DFT results

M'-LuTaO4 (space group P2/c) by r2SCAN -> density 9.718 g/cc, mean NN distance 1.972 Å, unit-cell parameter a 5.068 Å, lattice parameter b 5.423 Å, cell length c 5.252 Å, β angle of the conventional unit cell 96.15 degrees [lab value: a = 5.237, b = 5.424, c = 5.058 Å (M'-type fergusonite, P2/a, ceramic, P2/a setting, powder XRD, on the paper's own axes); LuTaO4 (phase not stated): density 9.75 g/cm³]
Rh2Ge, (100) film, about 11 Å thick, with Au for the outermost Rh by HSEsol -> calculated E_g 0.0 eV
CaRuO₄ (space group I4₁), neutral v_O, 24-atom simulation cell, with respect to the elemental phases by PBEsol -> formation energy 2.3 eV
ordered Sc₀.₅In₀.₅N (space group C2/c), Si_N (next to 3 In and 3 Sc), 1/16 substitution by PBEsol -> substitutional energy 5.5 eV
ZnPbF₆ (space group R3̄), (101̄0) surface, 7.6 Å thin film by vdW-DF2 -> valence band maximum below the vacuum level 9.0 eV
Sr₂ZrSnO₆ (space group P2₁/c), (010) surface, 8.7 Å thin film by r²SCAN+D3(BJ)-ATM -> calculated E_g 3.1 eV
La₅Zn₂Sn (space group I4/mcm), Cu_Zn, 1/8 substitution by r²SCAN+D3(BJ) -> DOS within ~0.4 eV of E_F 1.077 states/eV per atom
B2 VRu (space group Pm3̄m), Y_V, 1/16 substitution by r2SCAN -> substitutional energy 0.8 eV